{"compound": "ordered Cd0.5Zn0.5SiP2", "space_group": "I-4", "method": "DFT-LDA", "V/N [Å³/atom]": 19.4}
{"compound": "ScGeS", "space_group": "P4/nmm", "method": "optB88-vdW", "V/N [Å³/atom]": 18.5}
{"compound": "ordered Hf0.5Zr1.5Ag", "space_group": "P4mm", "method": "vdW-DF-cx", "V/N [Å³/atom]": 20.5}
{"compound": "Hf2SnS6", "space_group": "P-3m1", "system": "pressurized to 1.5 GPa", "method": "PET-MAD-S 1.6+D3(BJ) (machine-learned potential)", "V/N [Å³/atom]": 21.6}
{"compound": "Ba4Po3Te", "space_group": "Pm-3m", "method": "r2SCAN meta-GGA", "V/N [Å³/atom]": 46.1}
{"compound": "MgZnO2", "space_group": "P-6m2", "system": "+1.6% uniaxial strain along [1-100]", "method": "DFT (PBEsol)", "V/N [Å³/atom]": 11.2}
{"compound": "LuCoPO", "space_group": "P4/nmm", "system": "+0.75% equibiaxial strain in (001)", "method": "HSE06 hybrid DFT", "V/N [Å³/atom]": 13.9}
{"compound": "Mg2HfTiN4", "space_group": "P2/m", "method": "DFT (PBEsol)", "V/N [Å³/atom]": 10.4}
{"compound": "TiNb2RuN4", "space_group": "Pmm2", "method": "HSE06 hybrid DFT", "V/N [Å³/atom]": 10.6}
{"compound": "RhPTe", "space_group": "P213", "method": "PET-OMAD-S (machine-learned potential)", "V/N [Å³/atom]": 18.2}
{"compound": "ordered HfS0.5Se0.5Te", "space_group": "P3m1", "method": "rVV10", "V/N [Å³/atom]": 27.6}
{"compound": "MgScIrSn", "space_group": "F-43m", "method": "DFT (PBEsol)", "V/N [Å³/atom]": 17.4}
{"compound": "ordered Si0.5Ge0.125Sn0.375", "space_group": "Pmm2", "system": "pressurized to 0.5 GPa", "method": "GFN1-xTB (tight binding)", "V/N [Å³/atom]": 25.5}
{"compound": "L1₁-ordered PtCu", "method": "N12-SX", "V/N [Å³/atom]": 13.6}
{"compound": "Al4SiC4", "space_group": "P63mc", "method": "MS2", "V/N [Å³/atom]": 11.2, "measured": "volume 11.20 Å³/atom (298 K, diffraction)"}
{"compound": "Ti3Cu2", "space_group": "I4/mmm", "method": "DFT (PBEsol)", "V/N [Å³/atom]": 14.4}
{"compound": "Co4FeNi3", "space_group": "Im-3m", "method": "HSE06 hybrid DFT", "V/N [Å³/atom]": 11.6}
{"compound": "CaCu4P2", "space_group": "R-3m", "system": "+1% equibiaxial strain in (0001)", "method": "r²SCAN+D3(BJ)-ATM", "V/N [Å³/atom]": 14.7}
{"compound": "MgCd2BeSe4", "space_group": "Pm", "method": "DFT (PBEsol)", "V/N [Å³/atom]": 24.5}
{"compound": "ordered Ta0.5Nb0.5Co3Al2", "space_group": "I4/mmm", "system": "-2.25% equibiaxial strain in (001)", "method": "DFT (PBEsol)", "V/N [Å³/atom]": 11.7}
{"compound": "ordered CsK0.5Rb0.5Se0.25S0.75", "space_group": "Fmm2", "method": "GAM", "V/N [Å³/atom]": 44.6}
{"compound": "ZnSc2O4", "space_group": "Fd-3m", "method": "PET-MAD-S 1.6 (machine-learned potential)", "V/N [Å³/atom]": 11.8}
{"compound": "CsBrF2", "space_group": "Pnnm", "system": "pressurized to 8 GPa", "method": "r2SCAN meta-GGA", "V/N [Å³/atom]": 19.8}
{"compound": "ScSbO4", "space_group": "I41/a", "method": "HISS", "V/N [Å³/atom]": 11.0}